PBE run on MoSeTe, freestanding sheet, ε_biax = +2.4% in plane (remark: doubtful) finished: electron affinity = 4.52 eV
PET-MAD-S 1.6 (machine-learned potential) run on Hf₂S₇SeSn₂ [P1], +0.5% biaxial strain parallel to (001) finished: energy relative to the unstrained cell = 0.455 meV/atom, mean in-plane stress, positive in tension = 0.726 GPa
MACE-MPA-0 (machine-learned potential) run on CaCdPb [P-62m], uniaxial strain ε = +2% along [1-100] finished: volume = 28.5 Å³ per atom
PBE run on Pb4TeSe3 [Pm-3m], -2.4% uniaxial strain along [111] finished: lowest optical phonon at the zone centre (negative if imaginary) = -30.03 cm⁻¹
PBEsol run on SrSnMoO6 [P312] finished: density = 5.105 g/cm³, mean distance to the nearest neighbour = 2.010 Å, lattice constant a = 5.337 Å, lattice constant c = 5.252 Å, mean distance from the Sr site to its 6 nearest neighbours = 2.547 Å
PBE run on NbS₂Se₂Sn, freestanding sheet finished: formation energy = -0.58 eV per atom
rev-vdW-DF2 run on CdO₆Sc₂Sn [P-3m1] finished: formation energy = -2.48 eV per atom
PBE+D3(BJ) run on As₃B₂In [P-6m2], at 4 GPa finished: density of states within about 0.4 eV of the Fermi level = 0.288 states/eV per atom
PBE0@PBE run on Ge3SSeTe [Cm], +2.25% shear strain between [010] and [001] finished: calculated band gap = 1.34 eV
MACE-MPA-0 (machine-learned potential) run on CHfNTi [P4/mmm], +2.25% biaxial strain parallel to (001) finished: energy relative to the unstrained cell = 21.57 meV/atom, mean in-plane stress, positive in tension = 13.25 GPa
LDA run on BaO₆Pb₂Sr [Pmma], Pmma atomic arrangement with 67% mixed pairs finished: energy relative to the Imm2 order = 4.581 meV/atom
r2SCAN run on CMo₂N₃Ru₂ [P3m1], at 12 GPa finished: calculated band gap = 0.00 eV
r2SCAN run on B₂SiV₅ T2 phase finished: density of states within about 0.4 eV of the Fermi level = 0.399 states/eV per atom
PW91 run on Mg2CdZnO4 [P4/mmm] (remark: doubtful: the gap is so narrow that the bands may be inverted) finished: electron effective mass = 0.21 electron masses
PET-MAD-S 1.6 (machine-learned potential) run on LiVS3 [R3c] finished: lowest optical phonon at the zone centre (negative if imaginary) = 112.3 cm⁻¹
PBEsol run on AlGaN₂ [R3m] finished: density = 4.737 g/cm³, mean distance to the nearest neighbour = 1.905 Å, lattice constant a = 3.139 Å, lattice constant c = 15.38 Å, mean distance from the N site to its 4 nearest neighbours = 1.922 Å
r2SCAN run on BaMnSb2 [I4/mmm], +0.75% uniaxial strain along [110] finished: lattice constant a = 4.490 Å, lattice constant c = 24.70 Å, density = 5.815 g/cm³, mean distance to the nearest neighbour = 3.070 Å, shortest distance from Mn to its first shell of neighbours = 2.772 Å, longest distance from Mn to its first shell of neighbours = 2.772 Å; vs experiment: unstrained BaMnSb2 (D023, I4/mmm): a = 4.53, c = 24.34 Å
PBE+D3(BJ) run on Al₃As₂Sb [I-4m2], uniaxial strain ε = +1.5% along [001] (remark: doubtful) finished: electron effective mass = 0.13 electron masses
r2SCAN+D3(BJ) run on MoReS2Se2 [P-6m2], +0.5% biaxial strain in the (0001) plane finished: volume = 18.8 Å³ per atom
PBE+D3(BJ) run on AlAsGaP [Pmc2₁], +2.4% [001]/[010] shear strain finished: electron effective mass = 0.24 electron masses
PET-OMat-S (machine-learned potential) run on Fe₂Ni [Fm-3m] finished: lowest optical phonon at the zone centre (negative if imaginary) = 193.8 cm⁻¹
PBEsol run on CdCr₆Ge [Pm-3], +0.8% biaxial strain parallel to (001) finished: density of states within about 0.2 eV of the Fermi level = 0.699 states/eV per atom, energy relative to the unstrained cell = 1.892 meV/atom, mean in-plane stress, positive in tension = 3.211 GPa
PET-MAD-S 1.6 (machine-learned potential) run on CoPtRuSi₆ [Imm2] (remark: doubtful: it relaxed to a cell whose proportions differ from the given one's by over 8%) finished: volume = 14.4 Å³ per atom
HSEsol run on LuCuS2 [P3m1] finished: calculated band gap = 2.26 eV
SevenNet-0+D3(BJ) (machine-learned potential) run on Ca₂F₈SnSr [P4mm] finished: formation energy = -3.31 eV per atom
PBE run on HgPSe2 [R-3m], at 1 GPa finished: change in volume = -1.684 %
PBEsol run on AgLu₂Tl [Fm-3m], at 3 GPa (remark: without LO-TO splitting) finished: highest zone-center phonon = 111 cm⁻¹
PBE+D3(BJ) run on S₄Se₄TaW₃ [P3m1], +1.6% biaxial strain parallel to (0001) finished: calculated band gap = 0.00 eV
LDA run on calcium stannate (CaSnO₃) [R3m] finished: energy relative to the Pm-3m structure = -29.10 meV/atom
r2SCAN run on Hf₂O₈TiZr [Cm], at 2 GPa finished: volume = 13.2 Å³ per atom
r2SCAN run on hcp cobalt [P6₃/mmc] finished: volume = 10.6 Å³ per atom; vs experiment: volume 11.07 Å³/atom (diffraction)
r2SCAN run on CoNi₂Pt [C2/m] finished: magnetic moment = 0.96 μB per atom